DFT results

Q: What does BEEF-vdW give for ordered Ga<sub>0.25</sub>Al<sub>0.75</sub>N (R3m, rhombohedral) ((0001) biaxial strain, ε = -1%)?
A: The volume is 10.8 Å³ per atom.

Task: estimate the BLYP result for yttrium copper sulfide (YCuS<sub>2</sub>) (Cm, monoclinic).
Answer: volume 22.0 Å³ per atom
Measurements on YCuS2 (Pnma) find a volume of 21.06 Å³/atom (diffraction).

Task: estimate the optB88-vdW result for ordered Cs<sub>0.5</sub>Rb<sub>0.5</sub>Al<sub>0.5</sub>Ga<sub>0.5</sub>S<sub>2</sub> (C2, monoclinic).
Answer: mean electron mass 0.37 electron masses

Q: What does PBEsol give for potassium aluminum thallium telluride (K<sub>2</sub>AlTlTe<sub>4</sub>) (I-42m, tetragonal)?
A: The hole mass (harmonic mean over directions) is 0.624 m_e, the shear modulus (Hill average) is 10.96 GPa, the Young's modulus (Hill average) is 27.70 GPa, the highest zone-centre vibration of the computed cell is 286.4 cm⁻¹, the energy of mixing from KTlTe2 and KAlTe2 in the I4/mcm structure is 6.791 meV/atom and the Poisson's ratio (Hill average) is 0.263.

Q: What does PBEsol give for LiZrBi intermetallic (P4/nmm, tetragonal) (in the unit cell of ScZrBi) (remark: without LO-TO splitting)?
A: The top optical phonon is 252 cm⁻¹.

Task: estimate the LDA (VWN) result for MgCdO2 (R3m) (at 4 GPa).
Answer: calculated band gap 0.73 eV

Task: estimate the optB88-vdW result for V<sub>2</sub>NSb (P6<sub>3</sub>/mmc, hexagonal) (in the unit cell of V<sub>2</sub>NAs).
Answer: density of states within about 0.2 eV of the Fermi level 1.109 states/eV per atom

Q: What does PBEsol give for TaCoRh intermetallic (C2/m, monoclinic)?
A: The density of states within about 0.4 eV of the Fermi level is 0.746 states/eV per atom, the highest zone-centre vibration of the computed cell is 262.1 cm⁻¹ and the energy of mixing from TaRh2 and TaCo2 in the C2/m structure is 20.14 meV/atom.

Task: estimate the r²SCAN result for YCuSnSeS<sub>2</sub> (Cc, monoclinic).
Answer: static permittivity 22.4

Task: estimate the PBEsol result for rubidium magnesium bismuth bromide (RbMgBiBr<sub>6</sub>) (P312, trigonal).
Answer: shear modulus (Hill average) 4.94 GPa, Young's modulus (Hill average) 13.11 GPa, elastic constant C11 26.75 GPa, elastic constant C12 14.47 GPa and elastic constant C13 9.37 GPa

Task: estimate the CHGNet 0.3.0 (machine-learned potential) result for Zn<sub>2</sub>Cd<sub>4</sub>SeTe<sub>5</sub> (P3m1, trigonal) (+3% biaxial strain in (0001), no Poisson relaxation) (remark: without LO-TO splitting).
Answer: top optical phonon 153 cm⁻¹

Q: What does GFN1-xTB (tight binding) give for Cu2ZnBr4 (P-42m) (at 4.5 GPa) (remark: doubtful: it relaxed to a cell whose proportions differ from the given one's by over 8%)?
A: The volume is 23.6 Å³ per atom.

Q: What does r²SCAN give for cotunnite HfO<sub>2</sub> ((001) biaxial strain, ε = -1.2%)?
A: The lowest optical phonon at the zone centre (negative if imaginary) is 84.25 cm⁻¹, the mean electronic relative permittivity is 5.313 and the long-wavelength refractive index (mean over directions) is 2.305.
In the lab, unstrained HfO2 (phase not stated) shows an electronic permittivity of 4 (refractive index squared) and a refractive index of 1.95 (infrared).

Q: What does MACE-MPA-0+D3(BJ) (machine-learned potential) give for CsRbCdZn<sub>2</sub>O<sub>4</sub> (Cm, monoclinic)?
A: The energy of formation is -1.42 eV per atom.

Q: What does r²SCAN give for monoclinic Mg₂Hg₄TeSSe₄ (C2/m)?
A: The mean distance from the Hg site to its 6 nearest neighbours is 2.889 Å.

Q: What does r²SCAN give for zinc oxide (ZnO) (F-43m, cubic) (remark: without LO-TO splitting)?
A: The top optical phonon is 390 cm⁻¹.
Experiment gives ZnO (P63mc) a highest zone-centre phonon of 552 cm⁻¹ (the silent B1 mode, at 10 K, by inelastic neutron scattering, on a single crystal).

Q: What does r²SCAN+D3(BJ) give for InAl<sub>5</sub>As<sub>3</sub>Sb<sub>3</sub> (P3m1, trigonal) (remark: doubtful: it includes the strain energy of another functional's geometry)?
A: The energy of formation is -0.35 eV per atom.

Task: estimate the PET-MAD-S 1.6 (machine-learned potential) result for In<sub>2</sub>Al<sub>2</sub>NP<sub>3</sub> (P3m1, trigonal).
Answer: volume 20.4 Å³ per atom

Task: estimate the r²SCAN result for Au<sub>3</sub>Cu intermetallic (P4/mmm, tetragonal).
Answer: density of states within about 0.2 eV of the Fermi level 0.258 states/eV per atom

Task: estimate the LDA (VWN) result for Fe5SiAs (P4/mmm) (-3% biaxial strain in the (001) plane).
Answer: calculated band gap 0.00 eV

Task: estimate the MACE-MPA-0 (machine-learned potential) result for ordered Ba<sub>0.5</sub>Sr<sub>0.5</sub>Ir<sub>2</sub>Ge<sub>2</sub> (Cmmm, orthorhombic) (in the unit cell of SrCaIr<sub>4</sub>Ge<sub>4</sub>).
Answer: lowest optical phonon at the zone centre (negative if imaginary) 81.43 cm⁻¹

Q: What does PET-OMAD-S (machine-learned potential) give for Ti3Te (Pm-3n)?
A: The shear modulus (Hill average) is 44.09 GPa, the Young's modulus (Hill average) is 117.4 GPa, the elastic constant C11 is 202.6 GPa, the elastic constant C12 is 73.16 GPa, the elastic constant C44 is 33.96 GPa and the Poisson's ratio (Hill average) is 0.332.

Task: estimate the r²SCAN result for calcium indium aluminum germanide (CaInAlGe<sub>2</sub>) (P3m1, trigonal) (in the unit cell of SrInAlGe<sub>2</sub>).
Answer: mean distance to the nearest neighbour 2.765 Å and mean distance from the Ca site to its 6 nearest neighbours 3.178 Å

Q: What does r²SCAN give for ordered Ba<sub>0.5</sub>Ca<sub>0.5</sub>SbN (P-4m2, tetragonal)?
A: The energy of formation is -0.37 eV per atom.